First-principles data

C6H8N2 in P21/c by r²SCAN+D3(BJ) → lattice constant b 4.882 Å, lattice parameter c 10.63 Å, mass per unit volume 1.316 g/cm^3, mean NN distance 1.150 Å, interaxial angle β in the conventional cell 105.9 deg, shortest center-to-vertex distance in the N coordination polyhedron 1.331 Å
C6H16Cu2N2O12 in P-1, at 1 GPa by r²SCAN+D3(BJ) → lattice constant b 7.171 Å, mass per unit volume 2.248 g/cm^3, mean NN distance 1.137 Å, shortest center-to-vertex distance in the O coordination polyhedron 0.975 Å, d_max from O to its first coordination shell 1.281 Å
Au2Cu in Cmcm, +2% biaxial strain in the (001) plane by r2SCAN (remark: doubtful: two programs disagree under PBEsol) → lattice constant b 12.61 Å, lattice parameter c 4.056 Å, d_max from Au to its first coordination shell 3.004 Å
InWN3 in Pmc2_1 by PBEsol (remark: doubtful) → lattice constant b 6.079 Å
Ca2CoAu3 in C2/m by PBEsol (remark: doubtful) → lattice constant b 5.520 Å, interaxial angle β in the conventional cell 122.9 deg
C8H4Cl2N2 in C2/c by r²SCAN+D3(BJ) → lattice constant b 18.83 Å, lattice parameter c 10.73 Å, mass per unit volume 1.728 g/cm^3, mean NN distance 1.251 Å, interaxial angle β in the conventional cell 95.28 deg, shortest center-to-vertex distance in the C coordination polyhedron 1.083 Å; vs experiment: a = 3.828, b = 18.905, c = 10.887 Å (120 K, X-ray diffraction, on the paper's own axes)
AuO in P2_1/c by r2SCAN → lattice constant b 3.774 Å, lattice parameter c 5.655 Å, mass per unit volume 11.96 g/cm^3, interaxial angle β in the conventional cell 110.4 deg
C11H12FIN4O3 in P1, at 1 GPa by r²SCAN+D3(BJ) (remark: doubtful: two programs disagree under rVV10) → lattice constant b 6.698 Å; vs experiment: C11H12FIN4O3 (P1): a = 5.26, b = 7.157, c = 9.013 Å (single crystal, 293 K, single-crystal X-ray diffraction, on the paper's own axes)
C2H2N2S in Pnma, at 4 GPa by r²SCAN+D3(BJ) → lattice constant b 5.666 Å, lattice parameter c 5.716 Å, mass per unit volume 1.832 g/cm^3, mean NN distance 1.189 Å, shortest center-to-vertex distance in the H coordination polyhedron 1.014 Å, d_max from H to its first coordination shell 1.019 Å
C30H32N2O2 in P-1, at 1 GPa by r²SCAN+D3(BJ) (remark: doubtful: two programs disagree under rVV10) → lattice constant b 7.960 Å, volume strain εV -6.453 %
Pb4Sn3S6Se in Cm by HSE06 → lattice constant b 4.189 Å, mass per unit volume 6.543 g/cm^3, mean NN distance 2.799 Å, interaxial angle β in the conventional cell 96.78 deg
CO2 in Pnma, at 3 GPa by HSE06+D3 → lattice constant b 4.897 Å, lattice parameter c 3.509 Å, mass per unit volume 1.974 g/cm^3, mean NN distance 1.161 Å, shortest center-to-vertex distance in the O coordination polyhedron 1.161 Å, d_max from O to its first coordination shell 1.161 Å; vs experiment: CO2 (solid, Pa-3) at ambient pressure: density = 1.565 g/cm³ (193 K)